Ta3CN2 (Amm2); DFT-PBE; volume per atom 11.8 Å^3/atom
Al3GaSb4 (Pm); DFT (LDA); volume per atom 28.2 Å^3/atom
AgZn (C2/m); PET-MAD-S 1.6 (machine-learned potential); volume per atom 15.6 Å^3/atom [measured: AgZn (Pm-3m): volume = 15.72 Å³/atom (diffraction)]
Zn3CdS3Te (Cm); BLYP+D3; volume per atom 23.8 Å^3/atom
KCu3O2 (R-3m); DFT-PBE; volume per atom 17.6 Å^3/atom
GaIn3N4 (P-43m); GFN1-xTB (tight binding); volume per atom 16.1 Å^3/atom
rock-salt SnS; DFT (r2SCAN); volume per atom 24.4 Å^3/atom [measured: volume = 24.39 Å³/atom (diffraction)]
TaVC2 (Pmm2); DFT-PBEsol (remark: doubtful); volume per atom 10.2 Å^3/atom
Ga3AlAs4 (Cm); GFN1-xTB (tight binding); volume per atom 23.4 Å^3/atom
SrPb3 (Pm-3m); WC; volume per atom 30.8 Å^3/atom [measured: SrPb3 (P4/mmm): volume = 30.84 Å³/atom (diffraction)]
Cd2SrBaAs4O14 (P1); MACE-MPA-0 (machine-learned potential); volume per atom 15.0 Å^3/atom
InGaScAlO6 (R3); MACE-MPA-0 (machine-learned potential); volume per atom 10.9 Å^3/atom
Ca6AuMg (C2/m); PET-OMAD-S (machine-learned potential); volume per atom 33.2 Å^3/atom
rhombohedral GaLaO3; SevenNet-l3i5 (machine-learned potential); volume per atom 12.2 Å^3/atom [measured: volume = 11.91 Å³/atom (diffraction)]
ZnMgK2F6 (Fm-3m); SevenNet-l3i5 (machine-learned potential); volume per atom 13.7 Å^3/atom
InPb3Al8 (P-3m1); MACE-MPA-0 (machine-learned potential); volume per atom 22.3 Å^3/atom
NbTaC2 (C2/m); PET-OMat-S (machine-learned potential); volume per atom 11.3 Å^3/atom
SnPbCs2IBr5 (Pmmm); SevenNet-l3i5 (machine-learned potential); volume per atom 43.7 Å^3/atom
WTeCr2O12 (P4); PET-MAD-S 1.6 (machine-learned potential); volume per atom 12.2 Å^3/atom
Zn4TeS3 (P-43m); DFT-PBE; volume per atom 22.4 Å^3/atom
Re2WMo5 (P-4m2); DFT-PBEsol; volume per atom 15.4 Å^3/atom
Sr2ZrTiO6 (P4/mmm); rigid-ion Morse (force field); volume per atom 13.2 Å^3/atom
Al4PAs3 (Cm); PET-MAD-S 1.6 (machine-learned potential); volume per atom 22.3 Å^3/atom
SnGe3HfSiN8 (Pm); DFT-PBE; volume per atom 13.7 Å^3/atom